DFT results

According to r²SCAN, Cr3VO8H (space group Pm, no. 6) has a formation energy from the elements of -2.2 eV/atom. According to GGA-PBE, V2Ti3B4C3 (space group P-3m1, no. 164) has a total magnetic moment per atom of 0.0 μB/atom. At the r2SCAN+rVV10 level, Tl4CsI5 (space group R-3m, no. 166) shows a formation energy from the elements of -0.9 eV/atom. According to r2SCAN+U, TcCoLi2O4 (space group Cm, no. 8) has a volume of 9 Å³ per atom. At the r2SCAN+rVV10 level, AgMnCl3 (space group P6322) shows a volume of 21 Å³ per atom. According to r2SCAN+rVV10, NaLi2AlF6 (space group I41/acd) has a calculated band gap E_g of 8.4 eV. According to r2SCAN+rVV10, ReF3 (space group Pm-3m, no. 221) has a density of 6.16 g/cc, an E_hull (compound itself excluded from the hull) of 443 meV atom⁻¹, an energy of cohesion of 4.29 eV/atom and a Fermi-level density of states of 0.38 per eV per atom. According to r²SCAN, lanthanum tungsten nitride (LaWN3) (space group C2/c, no. 15) has a calculated band gap E_g of 2.1 eV. Experiment gives LaWN3 (R3c) a band gap of 1.2 eV (powder). According to r2SCAN+U, SnMn3Ba4O12 (space group R-3m, no. 166) has an energy of antiparallel relative to parallel spins with identical cell and atomic positions of -29.3 meV per magnetic atom, a change in E_AFM − E_FM per 1% volume expansion of 1.12 meV per magnetic atom, a relative volume excess of the ferromagnetic state over the antiparallel spin state of 0.15 %, a FM/AFM ratio of local magnetic moment magnitudes of 1.01, an absolute value of the change in E(↑↓) − E(↑↑) for a volume expansion of 1% of 1.12 meV per magnetic atom and an abs(ΔV/V) required for degeneracy of the parallel and antiparallel spin configurations of 23.8 %. According to r²SCAN, Ti2KOTe2 (space group P4/mmm, no. 123) has a density of 4.73 g/cc, an E_hull (compound itself excluded from the hull) of -36 meV atom⁻¹, an energy of cohesion of 4.61 eV/atom and a Fermi-level density of states of 0.28 per eV per atom. According to r²SCAN, Fe3Li3Sb2O12 (space group P1, no. 1) has a total magnetic moment per atom of 0.0 μB/atom. At the r2SCAN+U level, WUKO6 (space group P4/nmm, no. 129) shows a site magnetic moment (max.) of 0.86 μB, a saturation magnetization of 0.00 T and an energy of the lowest non-ferromagnetic order relative to the ferromagnetic state of -1 meV per magnetic atom. At the HSEsol level, MgSrSiS4 (space group I-4, no. 82) shows a volume of 23 Å³ per atom. At the r2SCAN+U level, RbFe2F7 (space group P4/mbm) shows a site magnetic moment (max.) of 4.04 μB, a saturation magnetization of 0.00 T and an energy of the lowest non-ferromagnetic order relative to the ferromagnetic state of -120 meV per magnetic atom. At the r2SCAN+D4 level, mercury(II) cyanamide (HgCN2) (space group P2_1/c, no. 14) shows a formation energy from the elements of 0.4 eV/atom. Measurements on HgCN2 (phase not stated) find a formation enthalpy of 276 kJ/mol, or 0.715 eV/atom (298 K). According to r²SCAN, Ac2MgSiO6 (space group P63mc) has a total magnetic moment per atom of 0.0 μB/atom. At the r²SCAN level, Cu2BaO2 (space group I4_1/amd, no. 141) shows a density of 5.98 g/cc, an E_hull (compound itself excluded from the hull) of -4 meV atom⁻¹ and an energy of cohesion of 4.60 eV/atom. According to HSE, CoLiN (space group P2_1/c, no. 14) has a calculated minimum direct band gap of 1.34 eV. At the r²SCAN level, Sn6Cs (space group Fm-3, no. 202) shows a formation energy from the elements of 0.0 eV/atom. According to r²SCAN, InLu2 (space group Pnma, no. 62) has a formation energy from the elements of -0.4 eV/atom. According to r²SCAN, Ni11Mg (space group P4/mmm, no. 123) has a volume of 11 Å³ per atom. At the r2SCAN+U level, LiFeAsO5H (space group P-1, no. 2) shows a site magnetic moment (max.) of 4.06 μB, a saturation magnetization of 0.00 T and an energy of the lowest non-ferromagnetic order relative to the ferromagnetic state of -46 meV per magnetic atom. According to r²SCAN, BaSiH2 (space group Pnma) has a volume of 19 Å³ per atom. At the r²SCAN level, Al9O3N7 (space group R3m) shows a density of 3.33 g/cc and an energy of cohesion of 5.85 eV/atom. In experiments on Al9O3N7 (27R, R-3m), the density is 3.26 g/cm³ (calculated from lattice parameters).